- Ga5N2As3 [R3m, no. 160], 3 GPa: MACE-MPA-0 (machine-learned potential) V/N 18.0 Å³ per atom
- KHCl2 [R-3m, no. 166]: WC V/N 30.7 Å³ per atom
- ZrSn2S2Se4 [P3m1, no. 156], +2.4% [0001] uniaxial strain: rVV10 V/N 26.2 Å³ per atom
- TiPtAl5 [P4/mmm, no. 123]: DFT-r2SCAN V/N 16.3 Å³ per atom
- CaLaNi2Si4 [Amm2, no. 38], (100) biaxial strain, ε = +3%: DFT-HSE06 V/N 18.0 Å³ per atom
- cubic trisodium antimonide [Fm-3m, no. 225], -0.5% [001] uniaxial strain: DFT-PBEsol V/N 25.7 Å³ per atom; vs expt.: unstrained Na3Sb (P63/mmc): volume 29.48 Å³/atom (diffraction)
- Sb2Ga2Al3As7 [R3m, no. 160]: DFT-PBEsol V/N 25.4 Å³ per atom
- ScHfNi [P4/nmm, no. 129]: r²SCAN-L V/N 19.6 Å³ per atom
- PdSb2 [Fm-3m]: HSEsol V/N 23.0 Å³ per atom; vs expt.: PdSb2 (Pa-3): volume 22.45 Å³/atom (diffraction)
- Ir2In3 [P-3m1, no. 164]: DFT-PBEsol V/N 19.2 Å³ per atom
- AgAuGa2Se4 [I-4, no. 82]: DFT-HSE06 V/N 24.9 Å³ per atom
- CuAgHgGeS3Te [P1]: HSE12s V/N 23.7 Å³ per atom